Simulation summary

- MgNiPb2 in Cmcm: r2SCAN cell volume per atom 22.2 A^3/atom
- NbMn6Ge6 in P6/mmm: r2SCAN ΔE_f -0.19 eV/atom
- Ti4Co5Si4 in P-43m: r2SCAN cell volume per atom 13.3 A^3/atom
- CsTlAu2Br6 in I-4m2: HSEsol cell volume per atom 32.6 A^3/atom
- MoSI in F-43m: HSEsol total magnetic moment per atom 0.00 μ_B/atom
- LiCrS2 in R3m: r2SCAN+rVV10 cell volume per atom 17.1 A^3/atom [observed: LiCrS2 (P-3m1): volume = 15.57 Å³/atom (diffraction)]
- NiBe5B in P4/mmm: r2SCAN ΔE_f -0.13 eV/atom
- Zr4VSb3 in Cmcm: PBE ΔE_f -0.49 eV/atom
- Nb2NiC2 in I4/mmm: r2SCAN total magnetic moment per atom 0.00 μ_B/atom
- NaLi2As in P6_3/mmc: PBE cell volume per atom 19.7 A^3/atom
- FeOI in Pmmn: r2SCAN+rVV10 ΔE_f -1.03 eV/atom
- LuOCl in C2/m: HSE06 calculated energy gap 6.13 eV
- CrAsO3 in P63mc: r2SCAN+U D_calc 4.45 g/cm^3, E_compound − E_competing phases 77 meV per atom
- Ti5MoSi4 in P4/m: r2SCAN D_calc 4.99 g/cm^3, energy of cohesion 5.56 eV/atom, electronic DOS g(E_F) 0.47 per eV per atom
- Tl3SrBr5 in P41: r2SCAN+rVV10 D_calc 6.25 g/cm^3, E_compound − E_competing phases 11 meV per atom, energy of cohesion 3.26 eV/atom
- EuMoN2 in P6_3/mmc: PBE cell volume per atom 12.2 A^3/atom
- NaLi2GaP2 in Pmc2_1: r2SCAN+rVV10 calculated energy gap 1.10 eV
- La2WO6 in C2/c: PBE total magnetic moment per atom 0.00 μ_B/atom
- Al4V2O11 in P321: r2SCAN+rVV10 D_calc 3.48 g/cm^3, E_compound − E_competing phases 98 meV per atom, energy of cohesion 6.24 eV/atom
- NaV2F6 in P4/n: PBE+U cell volume per atom 14.1 A^3/atom
- Cs2Hg5Cl12 in C2/m: r2SCAN+rVV10 total magnetic moment per atom 0.00 μ_B/atom
- Pr5CuBi3 in P6_3/mcm: r2SCAN (remark: 4f moments left out; the magnetic order is undecided) total magnetic moment per atom 0.13 μ_B/atom
- Zr3Ir2Al in Fd-3m: PBEsol αK_T (PBEsol, 300 K) 4.36 MPa/K
- KCd4As3 in P4/mmm: r2SCAN+rVV10 modulus of rigidity (G) 10 GPa, E-modulus 27 GPa